barium metal-I (-1.2% uniaxial deformation along [111]) was studied in r2SCAN, where its volume per atom equals 64.6 A^3/atom. As measured, unstrained Ba (Im-3m) has a volume of 62.50 Å³/atom (5 K, diffraction). Within PBEsol, MgCu2 in P6/mmm (on the lattice of LaCu2) is found to have a mean density of states in a window of roughly ±0.2 eV centred on E_F of 0.363 states/eV per atom, a ⟨v_F⟩ of 9.320 10⁵ m/s, a polycrystalline shear modulus in the Voigt-Reuss-Hill approximation of 8.28 GPa, a VRH-averaged elastic modulus E of 20.65 GPa, an elastic stiffness constant C11 of 51.86 GPa and an elastic stiffness constant C12 of 31.59 GPa. Measurements on unstrained MgCu2 (Fd-3m) find a shear modulus of 36 GPa (Voigt average from measured stiffnesses). Sr4SeO3 in Pm-3m was studied in PBEsol, where its CBM effective mass equals 0.45 m_e. NiCuAl in P3m1 was studied in PET-OMat-S (machine-learned potential), where its minimum optical phonon frequency ω_min at the Γ point (imaginary modes negative) equals 109.4 cm-1. titanium mononitride (TiN) (+1% uniaxial deformation along [111]) was studied in PBEsol, where its e-ph resistivity at 300 K (I ∥ ab) equals 14.44 μΩ-cm, its phonon-induced electrical resistivity in the c direction at 300 K equals 14.88 μΩ-cm, its electron-phonon coupling parameter equals 0.680 and its electron mean free path at 300 K equals 4.243 nm. As measured, unstrained TiN (Fm-3m) has a resistivity of 25 μΩ cm (bulk). As measured, unstrained TiN (rock-salt, Fm-3m) has a resistivity of 25 μΩ cm. Al3PAs2 in I-4m2 was studied in LDA, where its theoretical lowest direct bandgap equals 1.700 eV. Al2RuCo in P4/mmm ((1,1) superlattice) was studied in LDA, where its enthalpy of formation equals -0.66 eV atom⁻¹. Within EAM (force field), TaW7 in P-4m2 is found to have a bulk modulus B_0 of 259 GPa. delta-TiH2 in Fm-3m (at 1.5 GPa) was studied in PBE, where its mean density of states in a window of roughly ±0.2 eV centred on E_F equals 0.579 states/eV per atom and its ⟨v_F⟩ equals 1.907 10⁵ m/s. L21 SnNi2Mg was studied in LDA, where its bulk modulus B_0 equals 143 GPa. Within PBEsol, WMoGe in P3m1 (remark: doubtful) is found to have a mean density of states in a window of roughly ±0.2 eV centred on E_F of 0.722 states/eV per atom. Within PET-OMAD-S (machine-learned potential), rock-salt InN in Fm-3m is found to have a volume per atom of 12.6 A^3/atom. When InN (P63mc) is measured, the volume is 15.39 Å³/atom (diffraction).